DFT results

## BeCdSe2 [Pmc21], Br substituting for Se (site 1 of 2), 1 in 16
HSE06 results
computed widest gap near the Fermi level: 2.415 eV
computed gap between filled and empty levels: 0.000 eV

## ordered Ga0.75Al0.25P0.625As0.375 [Pm], neutral Ga vacancy (site 3 of 6), cell size N_atoms = 32
PBEsol results
computed widest gap near the Fermi level: 0.657 eV
computed gap between filled and empty levels: 0.000 eV

## Cd4Zn2Se5Te [P3m1], neutral Cd-on-Zn antisite (next to 4 Se), 36-atom cell
HSE06 results
computed widest gap near the Fermi level: 0.759 eV
computed gap between filled and empty levels: 0.759 eV

## GaS (gallium monosulfide) [Pnnm], P-on-S substitution, 1/16 substitution
r2SCAN results
computed widest gap near the Fermi level: 1.864 eV
computed gap between filled and empty levels: 0.000 eV
experiment: undoped GaS (2H beta layered hexagonal, P63/mmc): band gap 2.58 eV (300 K, optical absorption)

## lithium strontium phosphide LiSrP [P63/mmc]
LDA results
computed widest gap near the Fermi level: 1.263 eV
computed gap between filled and empty levels: 1.263 eV

## CuInTe2 (copper indium ditelluride) [I-42d], Sb-on-Te substitution, 1/16 substitution
SOGGA11 results
computed widest gap near the Fermi level: 0.334 eV
computed gap between filled and empty levels: 0.000 eV
experiment: undoped CuInTe2 (chalcopyrite, I-42d): band gap 0.95 eV (298 K)

## MgHg2SSe2 [Cmc21]
HSE06 results
computed widest gap near the Fermi level: 1.250 eV
computed gap between filled and empty levels: 1.250 eV

## zinc-blende AlP [F-43m]
PBE0-1/3 results
computed widest gap near the Fermi level: 3.622 eV
computed gap between filled and empty levels: 3.622 eV
experiment: band gap 2.45 eV (300 K, indirect absorption edge)